Simulation summary

When FeNi<sub>2</sub> in Cmmm is calculated with LDA, the net magnetic moment is 1.34 μB per atom. When FeNi2 (alloy, Fm-3m) is measured, the saturation moment per atom is 1.444 μB (2 K, SQUID).
We ran PBEsol on Mn6InGaN2 in P4/mmm (-4.5% biaxial strain in the (001) plane, other dimensions held) and found that its net magnetic moment is 0.61 μB per atom.
When LiV<sub>7</sub>O<sub>12</sub> in C2/m is calculated with PBE+U, the net magnetic moment is 0.00 μB per atom.
When Pt2NiSb2 in Ibam is calculated with PBE, the net magnetic moment is 0.00 μB per atom.
When CoCu in P3m1 is calculated with WC, the net magnetic moment is 0.77 μB per atom.
We ran revPBE on AgFeC<sub>2</sub>O<sub>6</sub> in R-3 (under uniaxial strain of -2% in the [0001] direction) (remark: not the ground state) and found that its net magnetic moment is 0.50 μB per atom.
When CoCuAl<sub>2</sub> in R3m ((10-10) in-plane biaxial strain of +3%) is calculated with PBE, the net magnetic moment is 0.27 μB per atom.
When HfVSSe3 in P3m1 (+0.5% uniaxial strain along [1-100]) is calculated with PBE+D3(BJ), the net magnetic moment is 0.18 μB per atom.
When Ag<sub>3</sub>V<sub>2</sub>CrO<sub>6</sub> in C2/m is calculated with PBE+U, the net magnetic moment is 0.00 μB per atom.
We ran PBE on ReFeAs in P-62m (at 7.5 gigapascals) and found that its net magnetic moment is 0.09 μB per atom.
We ran PBE+U on Eu3CrB7 in Cmcm and found that its net magnetic moment is 1.78 μB per atom.
When Ba<sub>2</sub>Cr<sub>2</sub>MnO<sub>8</sub> in C2/m is calculated with r2SCAN, the net magnetic moment is 0.54 μB per atom.
We ran PBEsol on Ag<sub>2</sub>Mn<sub>2</sub>AsSb in P4mm (keeping the Cu<sub>2</sub>Mn<sub>2</sub>AsSb lattice) and found that its net magnetic moment is 0.04 μB per atom.
When AlCrO3 in R3c is calculated with PBE+U, the net magnetic moment is 0.60 μB per atom.
When FeIrPdNi in Pmmm is calculated with PBE, the net magnetic moment is 1.21 μB per atom.
We ran PBEsol on FeGe<sub>2</sub>SeTe<sub>2</sub> in P3m1 (remark: not the ground state) and found that its net magnetic moment is 0.55 μB per atom.
We ran PBE on La2RuBiO6 in Fm-3m and found that its net magnetic moment is 0.10 μB per atom.
We ran HSE06 on a free-standing 2D crystal of H<sub>2</sub>FeO<sub>2</sub> (biaxial in-plane strain ε = +1%) and found that its net magnetic moment is 0.80 μB per atom.
When BeCo in Pm-3m is calculated with PBEsol, the net magnetic moment is 0.19 μB per atom.
We ran PBE on manganese distannide in I4/mcm (under uniaxial strain of +0.5% in the [100] direction) and found that its net magnetic moment is 0.73 μB per atom.
When Cd3CuO4 in C2/m is calculated with PBE+D3(BJ), the net magnetic moment is 0.13 μB per atom.
When Sr2HfRuO6 in I4/m (-1.2% uniaxial strain along [110]) is calculated with PBE, the net magnetic moment is 0.20 μB per atom.
When MoVS<sub>4</sub> in P-3m1 (under uniaxial strain of +1% in the [1-100] direction) is calculated with LAK, the net magnetic moment is 0.16 μB per atom.
We ran PBEsol on MnCoS<sub>2</sub> in R-3m (+2% strain along [0001], no Poisson relaxation) and found that its net magnetic moment is 1.10 μB per atom.